Simulation summary

PBE gives HfZr3S8 (space group P-4m2) an average volume per atom of 20.7 Å³ per atom.

PBEsol gives Ru3Cu2NiAl6 (space group Cmmm) (-3.6% uniaxial strain along [010]) an average volume per atom of 12.7 Å³ per atom.

MACE-MPA-0 (machine-learned potential) gives AlBSb2 (space group R3m) (P = 3 GPa) an average volume per atom of 22.8 Å³ per atom.

PET-OMat-S (machine-learned potential) gives Ni3Cu3Al2 (space group Pmm2) an average volume per atom of 11.8 Å³ per atom.

SevenNet-l3i5 (machine-learned potential) gives Cu6ZnBi (space group Pmm2) an average volume per atom of 14.5 Å³ per atom.

SevenNet-l3i5 (machine-learned potential) gives BiNbO4 (space group Cmmm) an average volume per atom of 14.6 Å³ per atom. When BiNbO4 (P-1) is measured, the volume is 13.55 Å³/atom (diffraction).

PBE+D3(BJ) gives TaW2ReSe8 (space group Pmm2) (-1.6% uniaxial strain along [001]) an average volume per atom of 19.6 Å³ per atom.

rVV10 predicts that Pb2Ge2Se3Te3 (space group Cm) (ε_biax = -3% in the (001) plane) has an average volume per atom of 29.2 Å³ per atom.

PBE predicts that ScInO3 (space group R-3c) has an average volume per atom of 12.7 Å³ per atom.

PBEsol predicts that smithsonite (ZnCO3) (space group R-3c) (-3.6% uniaxial strain along [0001]) has an average volume per atom of 9.2 Å³ per atom. Experimentally, unstrained ZnCO3 (R-3c) has a volume of 9.39 Å³/atom (diffraction).

PBE predicts that V4InC3 (space group P63/mmc) has an average volume per atom of 11.1 Å³ per atom.

PET-OMat-S (machine-learned potential) predicts that PtNiGeSi (space group Pmc21) (ε_biax = +0.5% in the (001) plane) has an average volume per atom of 14.6 Å³ per atom.

SevenNet-l3i5 (machine-learned potential) gives PtNi3 (space group R-3m) an average volume per atom of 12.6 Å³ per atom.

PET-OMat-S (machine-learned potential) gives NbSiC2 (space group P3m1) (ε_biax = +1.6% in the (0001) plane) an average volume per atom of 12.7 Å³ per atom.

PET-OMAD-S (machine-learned potential) gives CaGaN (space group P4/nmm) an average volume per atom of 15.5 Å³ per atom. Experiment gives it a volume of 16.05 Å³/atom (diffraction).

LDA predicts that Mn4Co4CN (space group P4/mmm) (remark: doubtful) has an average volume per atom of 9.6 Å³ per atom.